DFT results

formula & symmetry & case & theory & remark & result & expt. \\
\hline
(111) L12 Pt$_3$Mn surface & Pm$\bar{3}$m & 6.8 Å thick film & RPBE & - & vacuum work function 5.05 eV & - \\
Cl3 Y1 & C2/m & two-dimensional crystal, 1-layer & HSE06@PBE & - & electron affinity (EA) 2.74 eV & - \\
C5 Si4 Sn1 & P3m1 & Ga$_\text{Si}$ defect (site 3 of 4), 1 out of 12 & DFT-PBE & doubtful: it includes the strain energy of another functional's geometry & substitution energy E$_{sub}$ 1.96 eV & - \\
luzonite AlGa$_3$As$_4$ & - & Cd$_\text{Ga}$ defect, 1 out of 12 & DFT-PBEsol & - & substitution energy E$_{sub}$ 1.06 eV & - \\
(100) Ca1 Sb2 surface & Cmcm & 6.8 Å thick film & DFT-PBEsol & - & vacuum work function 3.74 eV & - \\
(100) La2 Sb1 surface & I4/mmm & 4.7 Å thick film & DFT-PBE & - & mean nearest-neighbour (NN) spacing 3.225 Å; vertical distance between the film's topmost and bottommost nuclei 3.237 Å; minimum distance between any two atoms 3.190 Å & - \\
Hf3 N4 Zr1 & R$\bar{3}$m & - & PET-MAD-S 1.6 (machine-learned potential) & - & average volume per atom 11.8 Å³/atom & - \\
N2 O1 Ti2 & Cc & - & PBE+U & - & directional harmonic mean hole mass ⟨1/m$_h$*⟩⁻¹ 1.307 m0 & - \\
Ag3 Tl1 & Fm$\bar{3}$m & - & DFT-PBEsol & - & formation enthalpy 0.10 eV/atom & - \\
(010) As3 Nb4 P1 surface & Cm & 3.4 Å thick film & DFT-PBEsol & - & vacuum work function 4.97 eV & - \\
α-quartz SiO2 & P3121 & - & DFT-PBE & - & formation enthalpy -2.77 eV/atom & formation enthalpy = -910.6 kJ/mol (298.15 K, CODATA key value) \\
Ta1 W6 & P$\bar{1}$ & - & DFT-r2SCAN & - & lattice parameter along the a axis 2.759 Å; unit cell dimension b 4.498 Å; lattice parameter c 9.423 Å; ρ 18.87 g/cm3; mean nearest-neighbour (NN) spacing 2.731 Å; mean Ta–neighbor distance (8 nearest neighbors) 2.772 Å & - \\
(111) AuCu3-type LuGa$_3$ surface & - & 4.8 Å thick film & DFT-r2SCAN & - & vacuum work function 3.52 eV & - \\
Al1 Ni2 O6 Sb1 & R3 & neutral Vac$_\text{Al}$ defect, 40-atom supercell & DFT-PBE & - & theoretical largest eigenvalue gap in the neighborhood of the Fermi level 0.389 eV; theoretical E$_{gap}$ (HOMO-LUMO) 0.000 eV & - \\
(110) Co1 Mn1 Pd2 surface & Pmmm & 8.9 Å thick film & DFT-PBE & - & γ$_{surf}$ 1.46 J/m2 & - \\
Lu1 Ni1 P1 & F$\bar{4}$3m & - & DFT-PBEsol & - & average volume per atom 16.2 Å³/atom & - \\
InN & F-43m & (110) surface, 8.8 Å film & DFT-PBEsol & - & γ$_{surf}$ 1.47 J/m2 & - \\
(110) H1 Li4 N1 surface & I4$_1$/a & 5.1 Å thick film & DFT-r2SCAN & - & γ$_{surf}$ 0.88 J/m2 & - \\
Co1 Ge1 Ni1 Si1 & Pmn2$_1$ & - & optB86b-vdW & - & N(E) within ~0.2 eV of E$_F$ 0.353 states/eV per atom & - \\
Y2Ge2O7 & C2/m & Ca substituting for Y, 1 in 6 & DFT-PBEsol & - & net spin magnetisation per cell 0.999 μB; maximum site-projected spin moment 0.195 μB & - \\
MoHfS4 & P-6m2 & - & PBE+D3(BJ) & - & N(E) within ~0.4 eV of E$_F$ 0.154 states/eV per atom & - \\
(100) tetragonal YC$_2$ surface & - & 9.1 Å thick film & DFT (LDA) & doubtful & N(E) within ~0.2 eV of E$_F$ 0.328 states/eV per atom & - \\
bcc Fe & Im-3m & (001) surface, 5.7 Å film & DFT-r2SCAN & - & net magnetization 2.95 μB per atom & - \\
CdSe & - & (110) film, about 8 Å thick, with Te for the outermost Se & DFT-PBE & - & vacuum work function 4.72 eV & - \\